DFT results

[PBEsol] Ni2GeSi(100) surface [#4], 9.3 Å thick film (remark: doubtful: it includes the strain energy of another functional's geometry): specific surface energy = 0.89 J/m^2
[PET-OMat-S (machine-learned potential)] zinc-blende FeN(110) surface [#216], 10.5 Å thick film: specific surface energy = 1.38 J/m^2
[PBE] RbCuTe [#129]: mean atomic volume = 30.2 Å3/atom
[PBE] awaruite (FeNi3): mean atomic volume = 11.2 Å3/atom [measured: volume = 11.14 Å³/atom (diffraction)]
[LDA] α-SnO [P4/nmm], sheet, 1 layer: ionization potential = 5.67 eV [measured: SnO (P4/nmm): ionisation energy = 4.65 eV (film, p-type, measured in air, photoelectron spectroscopy in air)]
[vdW-DF-cx] RuCuAl4 [#97] (remark: doubtful: it includes the strain energy of another functional's geometry): E_f = -0.30 eV per atom
[r²SCAN] ZrTa2C3(10-10) surface [#164], 11.0 Å thick film: specific surface energy = 3.74 J/m^2
[LAK] Ta2WSi6 [#21], tin on the silicon site (SnSi) (next to 9 Si, 2 Ta and 3 W), 16.7% Sn substitution: density of states N(E) averaged over approximately E_F ± 0.4 eV = 0.231 states/eV per atom
[PBE] Zr2CSn MAX phase, boron on the carbon site (BC), 1/8 substitution: density of states N(E) averaged over approximately E_F ± 0.4 eV = 0.383 states/eV per atom
[PBE] Nb3VN4 [P-6m2], (11-20) surface, 4.4 Å film: specific surface energy = 2.79 J/m^2
[PBE] HfTiSi4 [F222], (110) surface, 4.2 Å film: density of states N(E) averaged over approximately E_F ± 0.2 eV = 0.466 states/eV per atom
[PBE+D3(BJ)] WSSe [#160], sheet, thickness of 4 layers: ⟨d_NN⟩ = 2.454 Å, distance between the outermost atomic planes = 21.87 Å, average spacing between adjacent layers = 6.202 Å
[PET-OMat-S (machine-learned potential)] MgSi2 [#166]: mean atomic volume = 19.4 Å3/atom
[PBEsol] CaSn(010) surface [#63], 22.9 Å thick film: ⟨d_NN⟩ = 3.075 Å, height difference between the highest and lowest nuclei in the film = 20.00 Å, minimum interatomic distance = 2.915 Å
[r2SCAN+rVV10] CaPd2As2 [#139] (remark: doubtful: it includes the strain energy of another functional's geometry): E_f = -0.80 eV per atom
[PBE] CoNiSi4 [#12], neutral silicon vacancy defect (VSi) (next to 1 Co and 3 Ni), calculated in a cell of 36 atoms: density of states N(E) averaged over approximately E_F ± 0.4 eV = 0.297 states/eV per atom
[PBE] BAs, germanium on the boron site (GeB) in a sheet, 1/16 substitution: energy of substitution = 0.73 eV
[PBE] HfTaNbC3 [#156], neutral native carbon interstitial (C_i), calculated in a cell of 24 atoms: max. displacement of host atoms = 0.333 Å
[PBE] matlockite-type BaFCl(100) surface, 6.6 Å thick film: ionization potential = 6.00 eV
[PBE] Ti3ZrO8 [#25], neutral zirconium vacancy defect (VZr), supercell size: 48 atoms, reference: pure elements (remark: doubtful: it includes the strain energy of another functional's geometry): formation energy E_f = 13.21 eV
[r2SCAN+rVV10] W3MoSi8 [#10], germanium on the silicon site (GeSi) (site 4 of 4), 1/16 substitution (remark: doubtful: it includes the strain energy of another functional's geometry): energy of substitution = 0.78 eV
[PBE] L12 TiPd3 [Pm-3m], (111) surface, 8.9 Å film (remark: doubtful: it includes the strain energy of another functional's geometry): specific surface energy = 1.56 J/m^2
[PW91] Ba3SrTaNbO9 [P3m1]: conduction-band effective mass = 0.98 m_0
[PBEsol+D3] Ga3PAsSb [P3m1], neutral P-on-Ga antisite (next to 1 P and 3 Sb), 24-atom cell, from the pure elements (remark: doubtful: it includes the strain energy of another functional's geometry): formation energy E_f = 1.62 eV
[PBE] NaLiTa2O4 [#164], neutral sodium-on-tantalum antisite defect (NaTa), biaxially strained by -0.8% in the (0001) plane, cell of 32 atoms: calculated maximum gap around the Fermi energy = 0.624 eV, calculated gap between the highest occupied and lowest unoccupied levels = 0.000 eV
[PBEsol] CoNi3Si8 [Pmmm], neutral Co-on-Ni antisite (site 2 of 2), 24-atom cell, from the pure elements: formation energy E_f = -0.62 eV
[WC] corundum-type V2O3(0001) surface [#167], 9.6 Å thick film: vacuum work function = 2.85 eV [measured: V2O3 (R-3c): work function = 4.9 eV (photoemission spectroscopy)]
[rev-vdW-DF2] FeB-type HfSi(010) surface, 7.5 Å thick film: density of states N(E) averaged over approximately E_F ± 0.2 eV = 0.455 states/eV per atom
[PBE] rock-salt SnAs(110) surface [#225], 6.1 Å thick film: vacuum work function = 4.64 eV
[PBEsol] Ag3Al5 [#38], neutral aluminum vacancy defect (VAl) (site 1 of 4), supercell of 32 atoms, under aluminum-rich conditions: formation energy E_f = 0.60 eV
[PBEsol] MgZnO2 [#156], fluorine on the oxygen site (FO) (site 2 of 6), 16.7% F substitution: unit cell dimension a = 3.266 Å, c-axis length = 16.11 Å, mean distance between the dopant and its 4 nearest neighbours = 2.214 Å, volumetric strain based on volume per atom = 4.569 %
[PBE] LuHf2Zr [#187] (remark: doubtful: it includes the strain energy of another functional's geometry): E_f = 0.00 eV per atom